Computed values

r2SCAN run on Pb3Sn3S4Se2 (space group P3m1, no. 156) (remark: without LO-TO splitting) finished: highest zone-center phonon = 233 cm⁻¹
HSE12s run on ScAsSe (space group I4/mmm, no. 139) finished: volume = 19.5 Å³ per atom
r2SCAN run on Hf2TiN2 (space group C2/m) finished: volume = 13.0 Å³ per atom
PBEsol run on BeCdHg3Te5 (space group P1, no. 1) finished: formation energy = -0.22 eV per atom
r2SCAN run on Sc4NbTe4 (space group C2/m) finished: calculated band gap = 0.00 eV
HSE06 run on Sc2GaAlN4 (space group P4/mmm, no. 123), +1.2% biaxial strain in the (001) plane finished: strain normal to the (001) plane = -0.850 %
PBEsol run on Ti2ZnSb3 (space group P-4m2, no. 115) finished: elastic constant C33 = 183.7 GPa, elastic constant C44 = 58.63 GPa, Drude plasma energy (mean over directions) = 3.488 eV, Drude plasma energy (in the basal plane) = 3.988 eV, Drude plasma energy (along c) = 2.167 eV, resistivity times mean free path, ρλ (mean over directions) = 16.58 10⁻¹⁶ Ω m²
HSE06 run on sodium antimony disulfide (space group R3m, no. 160) finished: volume = 23.1 Å³ per atom; vs lab value: NaSbS2 (P-1): volume = 23.95 Å³/atom (diffraction)
optB86b-vdW run on As2S3 (space group Pmn21), on the lattice of P2S3 finished: calculated band gap = 1.04 eV; vs lab value: unstrained As2S3 (amorphous, glass): band gap = 2.5 eV
PBEsol run on TaRu3B (space group Pm-3m, no. 221) finished: density of states within about 0.2 eV of the Fermi level = 0.268 states/eV per atom, shear modulus (Hill average) = 191.6 GPa, Young's modulus (Hill average) = 473.4 GPa, elastic constant C11 = 626.5 GPa, elastic constant C12 = 134.5 GPa, elastic constant C44 = 161.9 GPa
PET-OMAD-S (machine-learned potential) run on Hf2InC (space group R3m) finished: volume = 17.3 Å³ per atom
r2SCAN run on Sn2Ge7CSi2 (space group P1) (remark: doubtful: the cell and its end members may not have kept one structure) finished: energy of mixing from SnGe4Si and SnC4Si in the Cm structure = 73.98 meV/atom
r2SCAN run on LiNaNb2Se6 (space group Pmm2) finished: volume = 29.7 Å³ per atom
r2SCAN run on ScHfZn4 (space group P4/mmm) finished: density = 8.104 g/cm³, mean distance to the nearest neighbour = 2.721 Å, lattice constant a = 3.009 Å, lattice constant c = 10.98 Å, mean distance from the Zn site to its 10 nearest neighbours = 2.814 Å
PBEsol run on ordered Sc0.5In0.5N (space group Pmmn, no. 59) finished: calculated band gap = 1.72 eV
PET-OMAD-S (machine-learned potential) run on Ga4N3P (space group P-43m, no. 215) finished: mean lattice thermal conductivity at 300 K = 48.57 W/(m K), mean lattice thermal conductivity at 300 K with a single isotope of each element = 51.27 W/(m K)
HSE06 run on HgCdSSe (space group P63mc, no. 186), on the lattice of HgZnSSe finished: calculated band gap = 0.92 eV
PBEsol run on K2YBiS4 (space group P2/m, no. 10), +1.5% uniaxial strain along [100] finished: calculated smallest direct gap = 2.268 eV
HISS run on TiGa2Al3 (space group P-4m2) finished: lowest optical phonon at the zone centre (negative if imaginary) = 93.27 cm⁻¹
HSE06 run on ScIrCoGa (space group F-43m, no. 216) finished: bulk modulus = 187 GPa
HSE06 run on RuPd2NiGe2 (space group P-4m2), +1.5% uniaxial strain along [001] finished: lowest optical phonon at the zone centre (negative if imaginary) = 82.51 cm⁻¹
HLE17 run on Ga4Al2P5Sb (space group P3m1) (remark: doubtful: the gap is so narrow that the bands may be inverted) finished: electron effective mass = 0.22 electron masses
r2SCAN run on Al2Si2AsP (space group Cm) finished: volume = 21.3 Å³ per atom
r2SCAN run on TiW2TaSi4 (space group Pmm2, no. 25) finished: formation energy = -0.19 eV per atom
HSE06+D3(BJ) run on InSbSSe2 (space group P3m1, no. 156) finished: bulk modulus = 45 GPa
PET-OMat-S (machine-learned potential) run on RbInGeBr6 (space group P312, no. 149) finished: shear modulus (Hill average) = 4.03 GPa, Young's modulus (Hill average) = 10.79 GPa, elastic constant C11 = 22.64 GPa, elastic constant C12 = 13.49 GPa, elastic constant C13 = 7.79 GPa, elastic constant C33 = 10.26 GPa
rev-vdW-DF2 run on SrCaBi2O6 (space group R3), -0.75% biaxial strain in the (10-10) plane finished: energy relative to the unstrained cell = 0.732 meV/atom, mean in-plane stress, positive in tension = -0.985 GPa
PBEsol run on Ni8N (space group Fm-3m) finished: lowest optical phonon at the zone centre (negative if imaginary) = 114.4 cm⁻¹
r2SCAN run on Ti2AuZn (space group I4/mmm, no. 139), on the lattice of Ti2PdZn finished: density of states within about 0.2 eV of the Fermi level = 1.016 states/eV per atom, mean Fermi velocity = 4.132 10⁵ m/s, Drude plasma energy (mean over directions) = 5.825 eV, Drude plasma energy (in the basal plane) = 6.306 eV, Drude plasma energy (along c) = 4.720 eV, resistivity times mean free path, ρλ (mean over directions) = 6.936 10⁻¹⁶ Ω m²
r2SCAN run on LaAsO4 (space group I41/amd) finished: volume = 15.0 Å³ per atom
LDA run on Co2SbAsS2 (space group P21, no. 4), +1% uniaxial strain along [001] finished: calculated smallest direct gap = 0.618 eV
r²SCAN+D3(BJ) run on MoVS3Te (space group P3m1, no. 156) finished: elastic constant C13 = 9.92 GPa, elastic constant C33 = 54.90 GPa, elastic constant C44 = 13.50 GPa, largest spin moment on one atom = 0.862 μB, Poisson's ratio (Hill average) = 0.244